* orthorhombic Cu6AgCo (Pmm2, orthorhombic): EAM (force field) volume 12.7 Å³ per atom
* CdNbF6 (Fm-3m), on the lattice of PbNbF6: LDA elastic constant C11 -4.98 GPa, elastic constant C12 -53.99 GPa, elastic constant C44 -2.66 GPa
* tetragonal ZnCd4Se5 (I-4, tetragonal), -2.4% (001) biaxial strain: r2SCAN volume 27.1 Å³ per atom
* tetragonal In12NiCo (I4/mmm, tetragonal): r2SCAN density of states within about 0.4 eV of the Fermi level 0.527 states/eV per atom
* hexagonal Cr6HfP4 (P-6m2, hexagonal): r2SCAN lattice constant a 7.025 Å, lattice constant c 3.160 Å, density 7.555 g/cm³, mean distance to the nearest neighbour 2.345 Å
* face-centered tetragonal indium, uniaxial strain ∥ [001]: +2%: PBEsol+D3 (remark: doubtful: the k-mesh, or the interpolation on it, may be too coarse) energy relative to the unstrained cell 1.245 meV/atom, uniaxial stress, positive in tension 0.994 GPa
* orthorhombic Al4GaCe2Si (Amm2, orthorhombic): r2SCAN elastic Debye temperature 387.1 K
* orthorhombic PdPt6Fe5 (Cmmm, orthorhombic), without spin polarization: r2SCAN (remark: doubtful: it includes the strain energy of another functional's geometry) energy relative to the ferromagnetic start 1526 meV per Fe atom
* 2H-WTe2 (P63/mmc), +0.75% uniaxial strain along [11-20]: vdW-DF-C09 volume 24.9 Å³ per atom
* trigonal Ge3S2Se2Te2 (P3m1, trigonal): r2SCAN+rVV10 density of states within about 0.2 eV of the Fermi level 0.497 states/eV per atom
* CoAlCl6 (C2/m): SevenNet-l3i5 (machine-learned potential) (remark: doubtful: it includes the strain energy of another functional's geometry) energy relative to the C2 order -3.123 meV/atom
* C8H6Se2 (P21/c), at 4 GPa: GLLB-SC (remark: doubtful) electron effective mass 1.52 electron masses
* orthorhombic Pt8TaZr (Cmmm, orthorhombic): r2SCAN (remark: doubtful: the k-mesh, or the interpolation on it, may be too coarse) density of states within about 0.2 eV of the Fermi level 1.132 states/eV per atom
* MnFe2SiGe (Pmma): PET-OMat-S (machine-learned potential) energy relative to the P2/m order 7.599 meV/atom
* Sc2SnN3 (P-3m1): PET-OMAD-S (machine-learned potential) formation energy -1.18 eV per atom
* orthorhombic AgS2TaO7 (Cmcm, orthorhombic), -1.6% (100) biaxial strain: r2SCAN+D3(BJ) hole mass (harmonic mean over directions) 3.265 m_e
* hexagonal Sn2Cr (P6_222, hexagonal): PBEsol magnetic moment 0.81 μB per atom
* double perovskite barium magnesium tungstate (Fm-3m, cubic): r2SCAN density 7.196 g/cm³, mean distance to the nearest neighbour 2.142 Å, lattice constant a 8.114 Å, mean distance from the Ba site to its 8 nearest neighbours 2.870 Å; vs measured: a = 8.112 Å (single crystal, 300 K, single-crystal X-ray diffraction)
* orthorhombic InPd4Au (Cmmm, orthorhombic): r2SCAN+rVV10 density of states within about 0.2 eV of the Fermi level 0.372 states/eV per atom
* cubic perovskite MoBaO3: PBEsol density 7.246 g/cm³, mean distance to the nearest neighbour 2.171 Å, lattice constant a 4.010 Å, mean distance from the Mo site to its 6 nearest neighbours 2.005 Å; vs measured: density = 7.079 g/cm³ (perovskite type, X-ray cell volume), a = 4.04 Å (perovskite type)
* orthorhombic CrGa2TeO8 (Cmmm, orthorhombic): r2SCAN largest spin moment on one atom 2.122 μB
* trigonal Fe2SrBa3Se9 (P3m1, trigonal), under 1.5 GPa: HSE06 (remark: not the ground state) density of states within about 0.4 eV of the Fermi level 0.296 states/eV per atom, spin polarisation near the Fermi level -0.70 %, largest spin moment on one atom 3.688 μB
* cubic Co4IrTa (F-43m, cubic), +0.75% (001) biaxial strain: PBEsol+DMFT largest lasting moment of a d shell in the paramagnet 0.544 μB, largest instantaneous moment of a d shell 1.526 μB, mass enhancement of the quasiparticles 1.742
* monoclinic NiRu5Si6 (C2/m, monoclinic), uniaxial strain ∥ [010]: +2%: r2SCAN density of states within about 0.4 eV of the Fermi level 0.410 states/eV per atom, energy relative to the unstrained cell 2.992 meV/atom, uniaxial stress, positive in tension 4.088 GPa
* tetragonal Al3CoNi2 (P4/mmm, tetragonal), lattice parameters set to Pt2CoAl3 values: HSE06 density of states within about 0.2 eV of the Fermi level 0.233 states/eV per atom
* C8H8OSe2 (P-1), at 0.5 GPa: r2SCAN+rVV10 volume 10.3 Å³ per atom
* tetragonal Al2NiTi (P4/mmm, tetragonal): PBEsol density of states within about 0.2 eV of the Fermi level 0.503 states/eV per atom, mean Fermi velocity 3.967 10⁵ m/s
* monoclinic Al4PtNi7 (Pm, monoclinic): r2SCAN density of states within about 0.4 eV of the Fermi level 0.576 states/eV per atom
* trigonal ZnMnBa2O2SeS (P3m1, trigonal), FM spin arrangement: r2SCAN magnetic moment 0.62 μB per atom
* CdZrF6 (Cmme): PBEsol (remark: doubtful: two programs disagree under PBEsol) onset of strong absorption (10 per μm) 5.885 eV, extinction coefficient at 193 nm 0.267
* rhombohedral CuAuF6 (R-3, rhombohedral): r2SCAN+D3(BJ) (remark: doubtful: it includes the strain energy of another functional's geometry) formation energy -1.24 eV per atom
* trigonal Bi2TiHf3As2 (P3m1, trigonal): PBEsol density of states within about 0.2 eV of the Fermi level 0.272 states/eV per atom, shear modulus (Hill average) 58.12 GPa, Young's modulus (Hill average) 148.7 GPa, elastic constant C11 158.5 GPa, elastic constant C12 80.55 GPa, elastic constant C13 90.39 GPa